Calculated properties

## K5CuSb2 in R-3m
vdW-DF-cx results
mean electron effective mass: 0.20 m_e

## orthorhombic AlB3N4 in Imm2, at 4 GPa
PBE+D3(BJ) results
volume: 9 Å³/atom

## Bi2OSeCl2 in P-4m2
PBEsol results
hole mass (harmonic mean over directions): 0.643 m_e

## indium sulfide InS, sheet
PW91 results
ionization energy: 6.4 eV

## tetragonal strontium zirconium tin oxide Sr2ZrSnO6 in P4mm
PBEsol results
energy relative to the Amm2 structure: 0.27 meV/atom

## tetragonal silver lutetium oxide AgLuO2 in I4_1/amd
r2SCAN results
volume: 14 Å³/atom

## monoclinic Ga2BP3 in Cc
HSE06@PBE results
computed band gap: 1.8 eV

## HfTi2V2N5 in Immm, +3% shear strain between [100] and [001]
r2SCAN results
density of states within about 0.2 eV of the Fermi level: 0.616 states/eV per atom

## spinel Mg2SiO4
PBE0 results
computed band gap: 7.4 eV
observed: Mg2SiO4 (forsterite, Pnma): band gap 8.8 eV

## chalcopyrite MgSiN2, -1.2% biaxial strain in the (001) plane
PBEsol results
volume: 11 Å³/atom

## AgFeGa4Se8 in C2
PBE results
shortest distance from Ag to its first shell of neighbours: 2.633 Å
longest distance from Ag to its first shell of neighbours: 2.642 Å

## tetragonal KSbO2S in P4mm
PBE results
lattice constant a: 3.831 Å
lattice constant c: 6.715 Å
density: 3.790 g/cm³
mean distance to the nearest neighbour: 2.245 Å
shortest distance from K to its first shell of neighbours: 2.791 Å
longest distance from K to its first shell of neighbours: 2.791 Å

## monoclinic SiO2 in C2/c
PBE results
computed smallest direct gap: 5.619 eV
observed: SiO2 (P42/mnm): optical gap 8.75 eV (single crystal, 290 K, optical absorption threshold)

## trigonal In2Ga2SSe3 in P3m1, -1% biaxial strain in the (0001) plane
PBEsol+D3(BJ) results
computed band gap: 0.5 eV

## tetragonal zirconium silicide Zr5Si3 in I4/mcm
optB88-vdW results
density of states within about 0.4 eV of the Fermi level: 0.932 states/eV per atom

## body-centered cubic Au
LDA results
density of states within about 0.2 eV of the Fermi level: 0.280 states/eV per atom
mean Fermi velocity: 14.12 10⁵ m/s
elastic constant C11: 184.2 GPa
elastic constant C12: 195.6 GPa
elastic constant C44: 78.67 GPa